Calculations on SrZrPt<sub>2</sub>Ga<sub>2</sub> (space group No. 44) (at p = 0.5 GPa) with GGA-PBE yield a lattice parameter along the a axis of 4.122 angstrom, a b-axis length of 8.286 angstrom, a lattice parameter c of 7.249 angstrom, a calculated density of 9.502 g/cm³ and a mean nearest-neighbor separation of 2.703 angstrom. Calculations on tavorite LiHFePO<sub>5</sub> (FM) with GGA-PBE yield a lattice parameter along the a axis of 5.162 angstrom, a b-axis length of 5.417 angstrom, a lattice parameter c of 7.423 angstrom, a calculated density of 3.191 g/cm³ and a mean nearest-neighbor separation of 1.526 angstrom. In the lab, LiHFePO5 (P-1) shows a = 5.353, b = 7.29, c = 5.119 Å (powder diffraction, on the paper's own axes). In the lab, LiHFePO5 (tavorite, P-1) shows a density of 3.288 g/cm³. Calculations on ordered Sn<sub>0.1</sub>Si<sub>0.4</sub>Ge<sub>0.5</sub> (space group No. 8) (under uniaxial strain of +0.8% in the [001] direction) with GGA-PBEsol yield a lattice parameter along the a axis of 13.27 angstrom, a b-axis length of 3.999 angstrom, a lattice parameter c of 9.879 angstrom, a calculated density of 4.332 g/cm³, a mean nearest-neighbor separation of 2.427 angstrom and a smallest first-neighbour distance of germanium of 2.394 angstrom. With GGA-PBEsol, we obtain for LiPd<sub>2</sub>Sn (space group No. 225) a lattice parameter along the a axis of 6.253 angstrom, a calculated density of 9.194 g/cm³ and a mean nearest-neighbor separation of 2.708 angstrom. Measurements on it find a = 6.264 Å (Heusler L21, 300 K, powder XRD). Calculations on PdCrO<sub>2</sub> (space group No. 12) with GGA-PBEsol yield a lattice parameter along the a axis of 4.858 angstrom, a b-axis length of 2.928 angstrom, a lattice parameter c of 6.262 angstrom, a calculated density of 7.324 g/cm³, a mean nearest-neighbor separation of 1.964 angstrom and a β angle of the conventional unit cell of 104.2 deg. With r²SCAN, we obtain for SnGeSiS<sub>6</sub> (space group No. 9) ((001) biaxial strain, ε = -3%) a lattice parameter along the a axis of 12.50 angstrom, a b-axis length of 12.52 angstrom, a lattice parameter c of 5.964 angstrom, a calculated density of 3.200 g/cm³, a mean nearest-neighbor separation of 2.191 angstrom and a smallest first-neighbour distance of tin of 2.393 angstrom. Calculations on ordered ZnTe<sub>0.75</sub>S<sub>0.25</sub> (space group No. 1) with GGA-PBEsol yield a lattice parameter along the a axis of 4.157 angstrom, a b-axis length of 7.179 angstrom, a lattice parameter c of 7.986 angstrom, a calculated density of 5.511 g/cm³ and a mean nearest-neighbor separation of 2.475 angstrom. Calculations on Zr3TiN4 (space group R-3m) with GGA-PBEsol yield a lattice parameter along the a axis of 3.166 angstrom, a lattice parameter c of 30.95 angstrom, a calculated density of 6.999 g/cm³ and a mean nearest-neighbor separation of 2.226 angstrom. Calculations on MgNd<sub>2</sub>Cu<sub>2</sub> (space group No. 127) ((001) biaxial strain, ε = -2.4%) with GGA-PBEsol yield a lattice parameter along the a axis of 7.380 angstrom, a lattice parameter c of 4.015 angstrom, a calculated density of 6.679 g/cm³, a mean nearest-neighbor separation of 2.780 angstrom, a smallest first-neighbour distance of neodymium of 2.941 angstrom and a maximum distance from Nd to its first-shell neighbors of 2.980 angstrom. Experiment gives unstrained MgNd2Cu2 (P4/mbm) a = 7.783, c = 3.84 Å (X-ray diffraction). With GGA-PBEsol, we obtain for InGa4AsSb4 (space group R3m) a lattice parameter along the a axis of 4.319 angstrom, a lattice parameter c of 53.06 angstrom, a calculated density of 5.554 g/cm³, a mean nearest-neighbor separation of 2.629 angstrom, a smallest first-neighbour distance of arsenic of 2.587 angstrom and a maximum distance from As to its first-shell neighbors of 2.630 angstrom. With GGA-PBEsol, we obtain for lithium zirconium nitride (space group No. 164) (under uniaxial strain of -1.5% in the [11-20] direction) a lattice parameter along the a axis of 3.254 angstrom, a lattice parameter c of 5.443 angstrom, a calculated density of 4.468 g/cm³, a mean nearest-neighbor separation of 2.088 angstrom, a smallest first-neighbour distance of lithium of 2.054 angstrom and a maximum distance from Li to its first-shell neighbors of 2.270 angstrom. In the lab, unstrained Li2ZrN2 (P-3m1) shows a = 3.285, c = 5.461 Å (powder diffraction). Calculations on SnMoS4 (space group P2/m) with rev-vdW-DF2 yield a lattice parameter along the a axis of 5.499 angstrom, a b-axis length of 3.452 angstrom, a lattice parameter c of 6.528 angstrom, a calculated density of 4.599 g/cm³, a mean nearest-neighbor separation of 2.448 angstrom and a β angle of the conventional unit cell of 92.18 deg. Calculations on Mn<sub>2</sub>PBr (space group No. 166) with GGA-PBEsol (remark: not the ground state) yield a lattice parameter along the a axis of 3.617 angstrom, a lattice parameter c of 17.31 angstrom, a calculated density of 5.606 g/cm³ and a mean nearest-neighbor separation of 2.422 angstrom. Calculations on Na<sub>4</sub>AgF<sub>3</sub>Br<sub>2</sub> (space group No. 71) (under uniaxial strain of +1% in the [010] direction) with GGA-PBEsol yield a lattice parameter along the a axis of 3.587 angstrom, a b-axis length of 5.523 angstrom, a lattice parameter c of 18.52 angstrom, a calculated density of 3.770 g/cm³, a mean nearest-neighbor separation of 2.456 angstrom and a smallest first-neighbour distance of bromine of 2.794 angstrom. Calculations on thallium lead iodide (space group No. 221) (at p = 6 GPa) with GGA-PBE yield a lattice parameter along the a axis of 5.872 angstrom, a calculated density of 6.497 g/cm³, a mean nearest-neighbor separation of 3.179 angstrom, a smallest first-neighbour distance of iodine of 2.936 angstrom, a maximum distance from I to its first-shell neighbors of 2.936 angstrom and a volume change of -20.43 %. Measurements on TlPbI3 (perovskite-like) at ambient pressure find a density of 6.6 g/cm³. Calculations on Y<sub>2</sub>NBr<sub>3</sub> (space group No. 72) with r²SCAN yield a lattice parameter along the a axis of 6.991 angstrom, a b-axis length of 13.42 angstrom, a lattice parameter c of 6.245 angstrom, a calculated density of 4.891 g/cm³, a mean nearest-neighbor separation of 2.584 angstrom and a smallest first-neighbour distance of yttrium of 2.257 angstrom. Calculations on 4H-silicon carbide ((0001) biaxial strain, ε = +0.8%) with GGA-PBE yield a lattice parameter along the a axis of 3.119 angstrom, a lattice parameter c of 10.11 angstrom, a calculated density of 3.126 g/cm³, a mean nearest-neighbor separation of 1.903 angstrom, a smallest first-neighbour distance of silicon of 1.900 angstrom and a maximum distance from Si to its first-shell neighbors of 1.907 angstrom. Experimentally, unstrained SiC (4-layer polytype, P63mc) has a density of 3.2 g/cm³ (ceramic, sintered, mixed 4H/6H, powder with 1.69 wt% O). Experimentally, unstrained SiC (4H, P63mc) has a = 3.073, c = 10.05 Å. Calculations on potassium tritelluride (space group No. 62) ((001) biaxial strain, ε = +0.75%) with GGA-PBEsol yield a lattice parameter along the a axis of 16.17 angstrom, a b-axis length of 10.22 angstrom, a lattice parameter c of 4.404 angstrom, a calculated density of 4.207 g/cm³, a mean nearest-neighbor separation of 3.109 angstrom and a smallest first-neighbour distance of potassium of 3.489 angstrom. As measured, K2Te3 (Pnma) has a = 15.938, b = 10.097, c = 4.686 Å (diffraction, on the paper's own axes). Calculations on PAsO<sub>4</sub> (space group No. 62) ((001) biaxial strain, ε = -0.8%) with PBE+D3(BJ) yield a lattice parameter along the a axis of 8.309 angstrom, a b-axis length of 5.022 angstrom, a lattice parameter c of 7.392 angstrom, a calculated density of 3.659 g/cm³, a mean nearest-neighbor separation of 1.593 angstrom and a smallest first-neighbour distance of arsenic of 1.835 angstrom. In the lab, PAsO4 (Pnma) shows a = 8.431, b = 5.023, c = 7.204 Å (diffraction, on the paper's own axes). With GGA-PBEsol, we obtain for Ga<sub>5</sub>Al<sub>2</sub>SbAs<sub>6</sub> (space group No. 160) (at p = 6 GPa) a lattice parameter along the a axis of 3.953 angstrom, a lattice parameter c of 67.94 angstrom, a calculated density of 5.277 g/cm³, a mean nearest-neighbor separation of 2.406 angstrom, a smallest first-neighbour distance of arsenic of 2.393 angstrom and a maximum distance from As to its first-shell neighbors of 2.411 angstrom. With GGA-PBEsol, we obtain for gallium arsenide (space group No. 194) a lattice parameter along the a axis of 3.707 angstrom, a lattice parameter c of 6.361 angstrom, a calculated density of 6.347 g/cm³, a mean nearest-neighbor separation of 2.666 angstrom, a smallest first-neighbour distance of arsenic of 2.666 angstrom and a maximum distance from As to its first-shell neighbors of 2.666 angstrom. Measurements on GaAs (cubic, F-43m) find a density of 5307 kg/m³ (single crystal). With GGA-PBE, we obtain for ScInAl<sub>2</sub>N<sub>4</sub> (space group No. 82) ((001) biaxial strain, ε = +2%) a lattice parameter along the a axis of 4.820 angstrom, a lattice parameter c of 8.887 angstrom, a calculated density of 4.339 g/cm³, a mean nearest-neighbor separation of 1.981 angstrom, a smallest first-neighbour distance of indium of 2.199 angstrom and a maximum distance from In to its first-shell neighbors of 2.199 angstrom. Calculations on CdHF (space group No. 216) with GGA-PBE yield a lattice parameter along the a axis of 5.374 angstrom, a calculated density of 5.666 g/cm³ and a mean nearest-neighbor separation of 2.327 angstrom. Calculations on Ti<sub>2</sub>NbN<sub>3</sub> (space group No. 69) with GGA-PBEsol yield a lattice parameter along the a axis of 4.278 angstrom, a b-axis length of 4.280 angstrom, a lattice parameter c of 12.78 angstrom, a calculated density of 6.550 g/cm³ and a mean nearest-neighbor separation of 2.094 angstrom.